According to LDA, ZrTiTe4 (space group P2/m) (-2% uniaxial strain along [001]) (remark: doubtful) has a DOS near E$_{F}$ (about ±0.2 eV) of 0.382 states/eV per atom. At the HSE06 level, AuSn2 (space group Fm-3m) (remark: doubtful) shows a mean carrier speed at the Fermi energy of 10.80 10⁵ m/s. At the PBEsol level, Mg2Sn2Se3Te (space group Cm) shows a Debye temperature (elastic) of 253.5 K. According to r2SCAN, MoNi$_{3}$ intermetallic (space group #223) has a theoretical density of 9.611 g/cm3, a mean nearest-neighbour distance of 2.341 Å, a unit cell dimension a of 4.547 Å and an average distance from the Mo site to its 12 nearest neighbors of 2.542 Å. At the MACE-MPA-0 (machine-learned potential) level, SbInO$_{3}$ (space group #62) shows an isotropic shear modulus μ (Hill approximation) of 47.94 GPa, a Hill-averaged Young's modulus of 125.4 GPa, a highest Gamma-point phonon wavenumber of the calculated cell of 546.3 cm⁻¹, a Poisson's ratio (Voigt–Reuss–Hill average) of 0.308, a polycrystalline longitudinal sound velocity of 5.053 km/s and an aggregate shear-wave velocity V$_{S}$ of 2.661 km/s. According to LAK, the scandium aluminum nitride ScAlN$_{2}$ (space group #47) has a computed band gap of 1.27 eV. According to PBEsol+D3, SiSSe (space group #46) (remark: doubtful: it relaxed to a cell whose proportions differ from the given one's by over 8%; without LO-TO splitting) has a highest-frequency Γ mode without LO–TO splitting of 576 cm⁻¹. According to rVV10, BiSeBr (space group P21/m) (on the lattice of BiTeBr) (remark: without LO-TO splitting) has a highest-frequency Γ mode without LO–TO splitting of 160 cm⁻¹. In experiments on BiSeBr (Pnma), the highest zone-centre phonon is 180 cm⁻¹ (film, Raman). According to r2SCAN, Cs4AuI2Cl (space group P2/m) has a theoretical density of 4.077 g/cm3, a mean nearest-neighbour distance of 3.657 Å, a unit cell dimension a of 9.134 Å, a b lattice parameter of 5.264 Å, a c lattice constant of 9.141 Å and a cell angle beta (conventional cell) of 109.4 °. According to SevenNet-0 (machine-learned potential), HfSc$_{3}$Ni$_{2}$ intermetallic (space group #42) has a lowest optical-branch frequency at the BZ center (negative for an imaginary mode) of 79.94 cm⁻¹. At the r2SCAN level, KNa$_{2}$POS$_{3}$ (space group #8) (+4.5% (001) biaxial strain) shows a lowest optical-branch frequency at the BZ center (negative for an imaginary mode) of 67.40 cm⁻¹, a relative permittivity ε$_{r}$ (electronic contribution, averaged over directions) of 3.217 and a direction-averaged n(0) of 1.794. According to r2SCAN, Cd$_{2}$Pb$_{2}$SeTe$_{3}$ (space group #156) (lattice parameters set to Cd$_{2}$Hg$_{2}$SeTe$_{3}$ values) has a computed E$_{g}$ (direct) of 1.609 eV. At the r2SCAN level, FeSi-type RuSi (space group P213) (-1% uniaxial strain along [110]) (remark: without LO-TO splitting) shows a highest-frequency Γ mode without LO–TO splitting of 452 cm⁻¹. At the HSE06 level, MgPd$_{2}$Ag intermetallic (space group #12) shows a mean atomic volume of 16.0 Å³ per atom. At the r2SCAN level, MgZn$_{3}$S$_{3}$Se (space group #38) (-1% (001) biaxial strain) shows a mean atomic volume of 21.0 Å³ per atom. According to SCAN+rVV10, BaCdSe$_{2}$O$_{6}$ (space group #148) has a computed E$_{g}$ (direct) of 4.580 eV.